Crystal	Space group	Case	Method	Result	observed
Ag2RhO2F	P-3m1	-	HSE06	calculated smallest direct gap 1.209 eV; hole mass (harmonic mean over directions) 2.504 m_e	-
tetragonal perovskite potassium niobium oxide	-	uniaxial [001] strain of +2%	r2SCAN+D3(BJ)-ATM	calculated smallest direct gap 2.957 eV	-
stannite copper zinc tin selenide	-	-	HISS	calculated smallest direct gap 1.010 eV	Cu2ZnSnSe4 (kesterite, I-4): band gap = 1.0 eV (approximate value)
alpha-vanadia	Pmmn	[010] axis strained by +4.5%, remaining dimensions unchanged	PBEsol	calculated smallest direct gap 2.127 eV	unstrained V2O5 (Pmmn): smallest direct gap = 2.3 eV (powder, diffuse reflectance)
vacancy-ordered double perovskite cesium hexabromotellurate	Fm-3m	same cell size and shape as Cs2TeCl6	DD-r2SCANH	calculated smallest direct gap 3.511 eV	-
CsGaBr3	C2/m	-	HSE06	calculated smallest direct gap 4.036 eV	-
rhombohedral KAsF6 (potassium hexafluoroarsenate(V))	R-3	-	PBEsol	calculated smallest direct gap 5.286 eV	-
monoclinic ordered PbCdS0.5Se1.5	Pm	sheared by +3.6% between the [001] and [010] axes	GLLB-SC	calculated smallest direct gap 1.120 eV	-